DFT results

With revTPSS, we obtain for marcasite FeTe2 a theoretical minimum vertical gap between the valence and conduction bands of 0.65 eV.
With HSE06, we obtain for Pb2V2O5(SeO3)2 (P-1) a theoretical minimum vertical gap between the valence and conduction bands of 3.86 eV.
As measured, BeS (F-43m) has a band gap of 5.5 eV. Calculations on zinc-blende BeS (F-43m) (structure relaxed at the r²SCAN level) with r2SCAN's gap plus its shift to 300 K, by r2SCAN's harmonic phonons, and in part a learned potential's expansion of a structure that it relaxed and DFT didn't yield a theoretical bandgap of 3.36 eV.
As measured, KNiF3 (Pm-3m) has a = 4.01 Å (perovskite). Calculations on perovskite KNiF3 (Pm-3m) with PBE0 yield a lattice constant a of 4.028 Å.
Experimentally, ZnGeP2 (I-42d) has a volume of 20.05 Å³/atom (diffraction). Calculations on chalcopyrite ZnGeP2 (I-42d) with SCAN yield a cell volume per atom of 19.8 Å^3/atom.
In the lab, GdPt2 (Fd-3m) shows a = 7.577 Å (C15 Cu2Mg type). Calculations on C15 GdPt2 with revPBE+D3 yield a lattice constant a of 7.593 Å.
Measurements on Y2O3 (Ia-3) find a longitudinal speed of sound of 6.88 km/s (at room temperature, by a pulse-echo method, on a polycrystal), a transverse speed of sound of 3.609 km/s (cubic, polycrystal, 298 K, resonance) and a Debye temperature of 465 K (cubic, single crystal). Calculations on cubic Y2O3 (Ia-3) with r2SCAN+D4 yield a compressional wave velocity vp of 6.88 km/s, a shear wave velocity of 3.63 km/s and a Debye temp. of 490 K.
With PBEsol, we obtain for chalcopyrite LiGaTe2 (I-42d) an E_form of -0.57 eV atom⁻¹.